Computed values

InB4NAs4 [R3m] by GFN1-xTB (tight binding) (remark: without LO-TO splitting) => highest-frequency Γ mode without LO–TO splitting 883 1/cm
In2Al2PBi3 [P-4m2, #115] by r2SCAN meta-GGA => average volume per atom 31.9 A^3/atom
CaBa2Na3P2Sb [Amm2, #38] by r2SCAN meta-GGA => static k value 21.9
α-Li2O, uniaxially strained by +4.5% along [111] by PET-OMat-S (machine-learned potential) => average κL at room temperature 13.68 W/(m K), lattice thermal conductivity perpendicular to the c axis at room temperature 14.86 W/(m K), lattice contribution to the c-axis thermal conductivity at room temperature 11.32 W/(m K), directionally averaged lattice thermal conductivity at room temperature without isotope scattering 13.95 W/(m K)
ZnCa2O2ClBr [I4mm, #107] by DFT (PBEsol) => hole eff. mass (directional harmonic avg.) 0.701 m₀, GH 30.39 GPa, polycrystalline Young's modulus (Hill) 75.87 GPa, C11 145.2 GPa, C12 85.61 GPa
Cr2Ge2STe3 [R3m, #160] by HSE06 hybrid DFT => computed bandgap energy 0.00 eV
VLaO4 [I41/a, #88], in the LaTaO4 lattice by HSE06 hybrid DFT => computed bandgap energy 4.61 eV [experiment: unstrained VLaO4 (monoclinic monazite, P21/c): band gap = 3.5 eV (powder)]
SnKH [Ama2, #40], (001) in-plane biaxial strain of -1% by r2SCAN meta-GGA => lowest Γ-point phonon frequency excluding acoustic modes (imaginary reported as negative) 33.66 1/cm
CuPt2Co [C2/m, #12] by r2SCAN meta-GGA => unit cell dimension a 4.686 Å, b 2.705 Å, cell length c 8.689 Å, theoretical density 15.72 g/cc, mean nearest-neighbour (NN) spacing 2.637 Å, average distance from Cu to its 12 nearest neighbors 2.685 Å
Mo6Ta2Nb [P-31m, #162] by PET-OMat-S (machine-learned potential) => C44 99.27 GPa, VRH Poisson's ratio 0.334, vL (polycrystal) 5.463 km/s, vt (polycrystal) 2.726 km/s, θD from elastic constants 357.6 K
Be2GePbP4 [I-4, #82] by r2SCAN meta-GGA => average volume per atom 19.1 A^3/atom
WTa2O8 [Cm, #8], (001) in-plane biaxial strain of +0.75% by r2SCAN meta-GGA => lowest Γ-point phonon frequency excluding acoustic modes (imaginary reported as negative) -228.3 1/cm
AlIrW6 [Pm-3, #200] by r2SCAN meta-GGA => ΔHf -0.06 eV atom⁻¹
BaCa2PBi [P4mm, #99] by r2SCAN meta-GGA => lowest Γ-point phonon frequency excluding acoustic modes (imaginary reported as negative) 55.40 1/cm
AlTl2H5 [P4/mmm, #123] by HLE16 => average ε∞ 4.475, directionally averaged long-wavelength refractive index 2.115
InAuBaGe2 [I-4m2, #119] by PET-OMat-S (machine-learned potential) => ΔHf -0.43 eV atom⁻¹
CaBe5P4 [P-3m1] by DFT-LDA => hole eff. mass (directional harmonic avg.) 0.342 m₀
Al3C [R-3m, #166] by DFT (PBEsol) => electrical resistivity at 300 K 9.4 μΩ·cm
CdMgO2 [Pmmn, #59] by HSE06 hybrid DFT => computed minimum direct band gap 2.970 eV
Sc2CS [R3m, #160], (0001) in-plane biaxial strain of +1% by r2SCANh => computed bandgap energy 0.95 eV
Ga2Se2S [Cm, #8] by GW (G0W0@r2SCAN) => computed minimum direct band gap 2.106 eV
Pt5Mn [Cmmm, #65], (010) in-plane biaxial strain of +1% by r2SCAN meta-GGA (remark: without LO-TO splitting) => highest-frequency Γ mode without LO–TO splitting 214 1/cm
TiZr3 [P4/mmm], on the lattice of TiTa3 by WC => mean density of states in a window of roughly ±0.2 eV centred on EF 1.248 states/eV per atom, average Fermi velocity 4.017 10⁵ m/s
ZnHg3S2Te2 [Pmm2, #25], (001) in-plane biaxial strain of +2.4% by DFT (PBEsol) (remark: without LO-TO splitting) => highest-frequency Γ mode without LO–TO splitting 240 1/cm